DFT results

Within DFT (PBEsol), Lu₄Sb₂BiAs (R3̄m) (superlattice, 1/1 stacking) is found to have a volume of 26.1 Å3/atom.

Within rSCAN, CuBSeS (I2₁2₁2₁) (superlattice, 1/1 stacking) is found to have a volume of 15.4 Å3/atom.

Within PET-OMat-S (machine-learned potential), alpha-lanthanum dicarbide is found to have a volume of 17.1 Å3/atom. Measurements on it find a volume of 16.95 Å³/atom (diffraction).

Within DFT (PBEsol), ordered Co₂Zr₀.₅Ti₀.₅Si₂ (Pmmn) (superlattice, 2/2 stacking) is found to have a volume of 12.8 Å3/atom.